formula & space group & case & functional & remark & result & measured \\
\hline
LaIrSe$_{2}$S & No. 62 & - & HSE06+D3 & - & calculated VBM–CBM gap 1.36 eV & - \\
tin sulfide (SnS$_{2}$) & No. 166 & - & HSE06 with spin-orbit coupling & - & difference between the direct and fundamental band gaps (HSE06+SOC) 0.24 eV; HSE06 energy gap without minus with spin-orbit interaction 0.00 eV & - \\
lutetium niobium carbide (LuNb$_{5}$C$_{6}$) & No. 12 & - & r2SCAN & - & formation energy -0.66 eV/atom & - \\
Sc$_{4}$SbSeBr$_{4}$ & No. 164 & - & r2SCAN & - & formation energy -1.67 eV/atom & - \\
fluorite-type CuAl2 & Fm-3m & (331) surface & PBEsol & - & work function Φ 4.41 eV & - \\
titanium oxide (TiO$_{2}$) & No. 60 & - & HSE06 & - & volume per atom 10.3 Å3/atom & TiO2 (P42/mnm): volume = 10.39 Å³/atom (diffraction) \\
KV$_{4}$O$_{10}$F(100) surface & No. 36 & - & r2SCAN & - & ionization energy 6.77 eV & - \\
Sr4SnTe5 & C2/m & - & HSE06 & - & calculated VBM–CBM gap 2.37 eV & - \\
CsSiBS$_{4}$ & No. 82 & - & r2SCAN & - & magnetic moment 0.00 μ_B/atom & - \\
NaTiO(PO$_{4}$) & No. 62 & - & r2SCAN & - & shear modulus μ 61 GPa; Young modulus 154 GPa & - \\
TaIr$_{2}$ intermetallic & No. 141 & spin-orbit: if heavy & Ziman's formula (on r²SCAN's electron-phonon coupling, with PBEsol's spin-orbit correction) & - & r2SCAN phonon-limited temperature coefficient of resistivity α at 300 K with any correction for spin-orbit coupling 0.357 % per K & - \\
Na6NiO4 & Cc & - & r²SCAN+U & the magnetic order is undecided & magnetic moment 0.18 μ_B/atom & - \\